crystal & symmetry & theory & volume per atom [Å3/atom] & experimental value \\
\hline
HfPt4S2Se8 & Cm & r2SCAN+D3(BJ) & 22.3 & - \\
YScSe2O6F2 & Pm & HSE06 & 15.6 & - \\
ScAgSnS4 & Imma & SOGGA11 & 23.5 & - \\
Bi2In2Te5S & Pm & LDA & 29.8 & - \\
FeCo$_{5}$ & P$\bar{3}$m1 & PBEsol & 10.7 & - \\
Si$_{4}$CGe$_{3}$ & I$\bar{4}$2m & PET-OMat-S (machine-learned potential) & 18.3 & - \\
wurtzite Si$_{0.5}$Ge$_{0.5}$ & - & vdW-DF3-opt1 & 21.2 & - \\
Ag3Au3Sn4Sb4 & P-1 & PBEsol & 23.8 & - \\
Ag2ZrCl6 & R-3 & PET-MAD-S 1.6 (machine-learned potential) & 25.5 & - \\
Ta$_{4}$Mo$_{3}$Ir & Pmmm & LDA & 15.9 & - \\
Zr$_{4}$Cu$_{4}$AlGa$_{3}$ & P$\bar{4}$3m & r2SCAN+SOC & 17.7 & - \\
Sr$_{2}$Sn & Pnma & PBEsol & 36.6 & volume = 37.94 Å³/atom (diffraction) \\
ordered Cd$_{0.5}$Zn$_{0.5}$Se & Pmn2$_{1}$ & PET-MAD-S 1.6 (machine-learned potential) & 25.6 & - \\
PtNi$_{8}$ & I4/mmm & r2SCAN & 11.1 & - \\
Y$_{2}$CoAl$_{4}$Ge$_{2}$ & I4/mmm & PBEsol & 18.0 & - \\
KTl$_{2}$Br$_{3}$ & Immm & PET-OMat-S (machine-learned potential) & 38.5 & - \\
Cs$_{2}$O$_{8}$IBr & I$\bar{4}$m2 & MACE-MPA-0 (machine-learned potential) & 23.5 & - \\
TaOs & C2/c & PET-MAD-S 1.6 (machine-learned potential) & 16.0 & - \\
BaSrGe & F$\bar{4}$3m & HSE06 & 40.9 & - \\
La3Co2Ge4 & C2/m & PBEsol & 20.4 & - \\
Rb$_{2}$MgHF$_{3}$ & Immm & PBEsol & 16.2 & - \\
ScMnGe & P4/nmm & PBEsol & 16.1 & - \\
Zn$_{2}$Si$_{2}$PSb$_{2}$As & C2 & PBEsol & 23.4 & - \\
Ru$_{2}$PtAg & R3m & PET-OMAD-S (machine-learned potential) & 14.5 & - \\